Within DFT (PBEsol), HfTi2N3 (P-3m1) (remark: without LO-TO splitting) is found to have an ω_max(Γ) of 579 1/cm.
Measurements on unstrained GaN (P63mc) find a highest zone-centre phonon of 692 cm⁻¹ (300 K, inelastic x-ray scattering). wurtzite GaN (P63mc) (+0.75% biaxial strain in the (0001) plane) was studied in DFT (PBEsol) (remark: without LO-TO splitting), where its ω_max(Γ) equals 674 1/cm.
delta′-niobium mononitride (P6_3/mmc) (biaxially strained by +1% in the (0001) plane) was studied in DFT (PBEsol) (remark: without LO-TO splitting), where its ω_max(Γ) equals 652 1/cm.
Within DFT (PBEsol), RbCaSb (P4/nmm) (remark: without LO-TO splitting) is found to have an ω_max(Γ) of 197 1/cm.